compound & symmetry & case & theory & remark & result & measured \\
\hline
trigonal Re2S3Te & No. 156 & - & DFT-PBE & - & near-Fermi-level density of states (DOS, window half-width ≈ 0.2 eV) 0.720 states/eV per atom; DOS spin polarization near EF 17.98 %; maximum spin magnetic moment on a single atom 0.376 μB & - \\
monoclinic TiZrHf2O8 & No. 6 & -3% isotropic strain within the (001) plane & DFT-PBEsol & - & V/N 10.8 Å^3/atom & - \\
trigonal In2BSb3 & No. 164 & -2% isotropic strain within the (11-20) plane & DFT-r2SCAN & doubtful & elastic strain energy 5.442 meV/atom & - \\
hexagonal Ni10ZrSr & No. 191 & - & PET-OMat-S (machine-learned potential) & - & Hill shear modulus 67.56 GPa; Hill Young's modulus EH 175.6 GPa; elastic constant C11 226.2 GPa; elastic constant C12 108.0 GPa; elastic constant C13 92.64 GPa; elastic constant C33 279.0 GPa & - \\
tetragonal WGeSi & No. 107 & - & PET-MAD-S 1.6 (machine-learned potential) & without LO-TO splitting & top zone-centre optical mode 360 cm^-1 & - \\
tetragonal SnCd4S3Te2 & No. 107 & - & MACE-MPA-0 (machine-learned potential) & - & V/N 26.0 Å^3/atom & - \\
trigonal LiNaSe2 & No. 156 & - & DFT-PBEsol & doubtful: the gap is so narrow that the bands may be inverted & electron band mass 0.19 m₀ & - \\
SnCdSSe & Pm & on the lattice of SnGeSSe & rev-vdW-DF2 & - & near-Fermi-level density of states (DOS, window half-width ≈ 0.2 eV) 0.074 states/eV per atom & - \\
Ga3Ge2 & R-3m & - & rVV10 & - & near-Fermi-level density of states (DOS, window half-width ≈ 0.2 eV) 0.447 states/eV per atom & - \\
PtPd4 & R-3m & +1% uniaxial strain along [0001] & PET-OMat-S (machine-learned potential) & - & elastic strain energy 0.802 meV/atom; tension-positive uniaxial stress 1.715 GPa & - \\
trigonal Cd2SrAs2 & No. 164 & - & HSE06@PBE & - & theoretical direct band gap 0.914 eV & - \\
orthorhombic WTi2CN2 & No. 44 & - & DFT-PBEsol & - & ρ_calc 9.124 g/cm3; mean nearest-neighbor separation 2.098 Å; unit-cell parameter a 3.015 Å; cell length b 4.240 Å; unit cell dimension c 9.101 Å; ⟨dNN⟩ (W site, 6-fold coordination) 2.146 Å & - \\
YNi2Si2 & I4/mmm & +2.25% biaxial strain in the (001) plane & DFT-PBEsol & - & V/N 14.9 Å^3/atom & unstrained YNi2Si2 (I4/mmm): volume 14.97 Å³/atom (diffraction) \\
tetragonal Al2Ru & No. 139 & - & DFT (LDA) & doubtful: it includes the strain energy of another functional's geometry & formation energy per atom -0.67 eV/atom & - \\
monoclinic Cd4SSe2Te & No. 6 & +1% isotropic strain within the (001) plane & DFT (LDA) & - & V/N 28.4 Å^3/atom & - \\
half-Heusler NiScSb & - & - & PBEsol+U & - & V/N 17.9 Å^3/atom & - \\
zinc-blende indium(III) phosphide & - & - & DFT-PBE & - & V/N 26.4 Å^3/atom & volume 25.27 Å³/atom (diffraction) \\
HgBr & I4/mmm & +1.6% uniaxial strain along [100], other dimensions held & DFT-r2SCAN & - & electron band mass 0.36 m₀ & - \\
tetragonal CdMn2O4 (cadmium manganite) & No. 88 & - & DFT-r2SCAN & not the ground state & V/N 12.0 Å^3/atom & - \\
rutile SnO2 & P42/mnm & - & DFT-PBE & - & electron band mass 0.16 m₀ & electron mass 0.3 m_e (density-of-states) \\
orthorhombic magnesium silicon nitride & - & - & SevenNet-l3i5 (machine-learned potential) & - & V/N 10.9 Å^3/atom & - \\
Sb2Se3 (antimony triselenide) & - & 2D form & DFT (LDA) & - & theoretical Eg 0.46 eV & - \\
trigonal AlGaIn2N4 & No. 156 & ordered P3m1 structure with 30% unlike-atom pairs & DFT-PBEsol & - & V/N 13.2 Å^3/atom & - \\
Mn3FeNi3O8 & C2/m & - & PBE+U & - & formation energy per atom -1.57 eV/atom & - \\